First-principles data

[r²SCANh] Cs2MgGe3Se8 [P212121, #19]: computed band gap = 2.6 eV [measured: band gap = 2.04 eV (orthorhombic)]
[vdW-DF-cx] EuIrGe3 [I4mm, #107]: spin moment of Eu = 6.67 μB
[rev-vdW-DF2] langasite-type CTGS: energy of formation = -2.8 eV per atom
[r²SCAN0] dicalcium ferrite [Pnma, #62]: energy of formation = -2.6 eV per atom [measured: formation enthalpy = -2130.1 kJ/mol (298 K)]
[vdW-DF2] Tl2CeP2S7 [P21/c, #14]: energy of formation = -0.9 eV per atom
[rVV10] Cs2TlAgBr6 [Fm-3m]: volume = 35 Å³ per atom
[vdW-DF-cx] B2 ZrRu [Pm-3m, #221]: energy of formation = -0.7 eV per atom [measured: formation enthalpy = -150 kJ/mol (calorimetry)]
[G0W0@HSE06] rock-salt strontium sulfide [Fm-3m, #225], geometry from r2SCAN plus rVV10 nonlocal correlation: computed band gap = 4.6 eV [measured: band gap = 4.1 eV (298 K)]
[GGA-PBE] Tl2Ba2CaCu2O8 [I4/mmm]: computed band gap = 0.0 eV
[DD-RSH-CAM with spin-orbit coupling] Li2In2SiSe6 [Cc, #9], geometry from r2SCAN plus rVV10 nonlocal correlation: computed band gap = 3.0 eV [measured: band gap = 2.54 eV (powder)]
[r²SCAN+rVV10] zinc indium telluride [I-4, #82]: lattice constant a = 6.157 Å, lattice constant c = 12.335 Å [measured: a = 6.122, c = 12.24 Å (defect chalcopyrite, 298 K)]
[revTPSS] Pb3BiV3O12 [Cc]: volume = 17 Å³ per atom
[r²SCAN+D3] γ-silicon nitride [Fd-3m, #227]: longitudinal speed of sound = 13.1 km/s, transverse speed of sound = 8.27 km/s, Debye temperature = 1331 K [measured: longitudinal speed of sound = 12.55 km/s (cubic spinel (gamma), ceramic, Brillouin scattering), transverse speed of sound = 7.84 km/s (cubic spinel (gamma), ceramic, Brillouin scattering); Si3N4 (phase not stated): Debye temperature = 1248 K]
[optB86b-vdW] copper iron sulfide [I-42d, #122]: lattice constant a = 5.223 Å, lattice constant c = 10.296 Å [measured: a = 5.292, c = 10.407 Å (α-chalcopyrite, tetragonal, powder, X-ray diffraction)]
[r²SCAN] rhombohedral lanthanum aluminate [R-3c, #167]: isotropic shear modulus = 112 GPa, isotropic Young's modulus = 285 GPa, isotropic Poisson's ratio = 0.265, elastic constant C11 = 361 GPa, elastic constant C12 = 140 GPa, elastic constant C13 = 102 GPa [measured: C11 = 337 GPa (Brillouin scattering and ultrasound), C12 = 151 GPa (Brillouin scattering and ultrasound), C13 = 93 GPa (Brillouin scattering and ultrasound)]
[PBE+D3] HfAu3 [Pmmn, #59]: volume = 18 Å³ per atom
[HSE06, corrected for spin-orbit coupling] rhombohedral bismuth triiodide [R-3, #148]: energy of formation = -0.4 eV per atom [measured: formation enthalpy = -151 kJ/mol (298 K)]
[B3LYP] KYbSiS4 [P21, #4]: lattice constant a = 6.499 Å, lattice constant b = 6.720 Å, lattice constant c = 8.733 Å, cell angle β = 106.31 degrees [measured: a = 6.316, b = 6.557, c = 8.571 Å (single crystal, 298 K, single-crystal X-ray diffraction, on the paper's own axes)]
[r²SCAN+D4] titanium silicon carbide [P63/mmc, #194]: volume = 12 Å³ per atom [measured: volume = 12.06 Å³/atom (diffraction)]
[GGA-PBE] tetragonal Nb5Ge3: energy of formation = -0.5 eV per atom
[HSE] palladium(II) selenide [P42/mbc, #135], with r2SCAN cell and atomic positions: computed band gap = 0.9 eV [measured: PdSe (B34, P42/m): band gap = 0.2 eV (polycrystal, thermal gap, n-type)]
[r²SCAN+D3] Heusler Co2TiAl [Fm-3m, #225]: volume = 12 Å³ per atom
[r²SCAN+U] Ba2CuTeO6 [C2/m, #12] (remark: the highest of several in any direction; with HSE06's ε∞): LO phonon at Γ = 736 cm⁻¹
[RPBE] phenakite-type lithium molybdate: lattice constant a = 14.778 Å, lattice constant c = 9.861 Å [measured: a = 14.318, c = 9.576 Å (150 K, diffraction)]
[rev-vdW-DF2] Rh2Si [Pnma, #62]: energy of formation = -0.7 eV per atom
[rev-vdW-DF2] B1 lead telluride: lattice constant a = 6.518 Å [measured: a = 6.465 Å (295 K, synchrotron X-ray powder diffraction)]
[RPBE] LiBaF3 [Pm-3m]: lattice constant a = 4.120 Å [measured: a = 3.996 Å (inverse cubic perovskite, X-ray powder diffraction)]
[HSE06+D3] cadmium indium sulfide [Fd-3m, #227]: electronic permittivity = 6.03 [measured: electronic permittivity = 6.5]
[HSE06 with spin-orbit coupling] chalcopyrite copper aluminum ditelluride, geometry from r2SCAN plus rVV10 nonlocal correlation: computed band gap = 2.0 eV [measured: band gap = 2.06 eV]
[rev-vdW-DF2] In2BP3O12 [P63/m]: computed band gap = 4.0 eV
[vdW-DF-cx] B2 LuIr [Pm-3m, #221]: lattice constant a = 3.317 Å [measured: a = 3.332 Å (diffraction)]
[r²SCAN+D4] antifluorite potassium telluride: energy of formation = -1.2 eV per atom